Calculated properties

formula; space group; case; measured; theory; volume per atom [Å3/atom]
monoclinic Ba2BiTaO6; -; -; -; SevenNet-0+D3(BJ) (machine-learned potential); 15.9
NbFeP; F-43m; -; -; r2SCAN; 14.1
Ga2Al2PAs3; P-4m2; -0.5% biaxial strain in the (001) plane; -; PBEsol; 22.0
CuInHfTiO6; R3; -; -; r2SCAN; 11.7
magnesium oxide; P42/mnm; -2% [001] uniaxial strain; unstrained MgO (Fm-3m): volume 9.34 Å³/atom (diffraction); rigid-ion Morse (force field); 12.6
titanium carbide; P-6m2; -; TiC (Fm-3m): volume 10.13 Å³/atom (diffraction); PET-OMat-S (machine-learned potential); 10.8
Ba3Ru2S7; C2/m; external pressure of 1 GPa; -; PBEsol; 21.7
Al3V3N8; R-3m; -1.5% biaxial strain in the (0001) plane; -; PBE; 9.7
ordered SrHf0.5Ti0.5O3; Pmm2; -; -; SevenNet-l3i5+D3(BJ) (machine-learned potential); 13.1
TaVC2; P4/mmm; -; -; PBEsol; 10.0
RuRh3; P63/mmc; -; -; PBE; 14.0
Pb2TiSnO6; P4mm; +1.2% biaxial strain in the (110) plane; -; PBEsol; 13.2
ordered W0.75Mo0.25S2; P-6m2; -; -; rev-vdW-DF2; 17.9
AuIn; P4/mmm; relaxed from Cmmm; -; PBEsol; 19.9
Bi5SbSe2Te7; P3m1; +0.5% biaxial strain in the (0001) plane; -; r2SCAN+D3(BJ); 33.3
cubic magnesium stannide; -; external pressure of 3 GPa; Mg2Sn (Fm-3m) at ambient pressure: volume 25.80 Å³/atom (diffraction); PBE+D3(BJ); 23.7
Zr2O3S; Pmm2; +2% isotropic strain within the (001) plane; -; PBE; 17.2
ordered Hf0.75Zr0.25O2; Pmm2; -1.6% isotropic strain within the (100) plane; -; PBEsol; 10.7
Cd5ZnSSe5; Pm; -; -; RPBE; 28.9
BaCaTi2O6; P4/mmm; -; -; rigid-ion Morse (force field); 12.1
GeBi4Te7; P-3m1; -; -; LDA; 31.5
Ga5AlN6; P31m; +4.5% isotropic strain within the (0001) plane; -; PBEsol; 12.0
MnP-type nickel germanide; -; -3.6% isotropic strain within the (001) plane; unstrained NiGe (Pnma): volume 13.40 Å³/atom (diffraction); PBEsol; 12.8
ordered Ge0.75Si0.25; P3m1; +2.4% [11-20] uniaxial strain; -; GFN1-xTB (tight binding); 23.9
Zn2Cu; Fd-3m; -; -; PBE; 14.0
MgVAsO6; Cm; -; -; optB88-vdW; 11.4
Y3GaAs4; P3m1; external pressure of 8 GPa; -; LDA; 24.6
ordered Zr0.8Hf0.2O2; R-3m; -; -; SevenNet-l3i5 (machine-learned potential); 11.3
CO2; I-42d; -; CO2 (Pa-3): volume 14.82 Å³/atom (150 K, diffraction); PBE+D3(BJ); 7.7
Ba3ZrNb2O9; P4/mmm; -; -; PBEsol; 13.9
Zr5Al2C3; R-3m; -1.5% [11-20] uniaxial strain; -; PET-OMAD-S (machine-learned potential); 16.0
AuZn2; I4/mmm; +0.75% [110] uniaxial strain; -; PET-MAD-S 1.6 (machine-learned potential); 15.3